Calculated properties

crystal	space group	case	theory	remark	result	expt.
MnB2	P6/mmm	-	GGA-PBEsol	-	V/N 7.4 Å³ per atom	volume = 7.93 Å³/atom (diffraction)
ZrHfPbBaO6	Pmmm, #47	+3% biaxial strain in the (001) plane, other dimensions held	PET-OMat-S (machine-learned potential)	-	E_strained − E_unstrained 28.30 meV atom⁻¹; average in-plane normal stress (+ tensile, − compressive) 9.496 GPa	-
Al2GaAsSb2	P3m1, #156	-1.5% biaxial strain in the (0001) plane	GGA-PBE	doubtful: the gap is so narrow that the bands may be crossed or inverted	theoretical minimum direct band gap 0.124 eV	-
MoWS3Te	P3m1, #156	-3% biaxial strain in the (0001) plane	HSE06 hybrid DFT	-	theoretical minimum direct band gap 1.488 eV	-
CdAuSi8	Cmmm, #65	-	PET-OMat-S (machine-learned potential)	doubtful: it relaxed to a cell whose proportions differ from the given one's by over 8%	E_form 0.23 eV per atom	-
ZnCdSeS	Pmm2, #25	-2% biaxial strain in the (001) plane	PBE+D4	-	theoretical energy band gap 0.91 eV	Cd0.5Zn0.5S0.5Se0.5 (wurtzite, P63mc): band gap = 2.43 eV (film, 300 K, optical transmission)
CuAl2O2S2	Imma	+1% uniaxial strain along [010]	GGA-PBEsol	-	mean density of states in a window of roughly ±0.4 eV centred on E_F 0.263 states/eV per atom; E_strained − E_unstrained 0.369 meV atom⁻¹; stress along the uniaxial loading direction (positive for tension) 1.080 GPa	-
rocksalt ZrC	Fm-3m, #225	-	PET-OMat-S (machine-learned potential)	-	isotropic shear modulus μ (Hill approximation) 155.7 GPa; VRH Young's modulus 377.2 GPa; second-order elastic constant C11 448.6 GPa; second-order elastic constant C12 102.3 GPa; second-order elastic constant C44 145.0 GPa; ν_VRH 0.211	shear modulus = 178 GPa (B1, 300 K), Young's modulus = 407 GPa (cubic, polycrystal, 293 K), C11 = 472 GPa (rock salt, single crystal), C12 = 98.7 GPa (single crystal, 298 K, carbon-deficient, ZrC0.89 to ZrC0.94), C44 = 159 GPa (rock salt, single crystal), Poisson's ratio = 0.2 (face-centred cubic)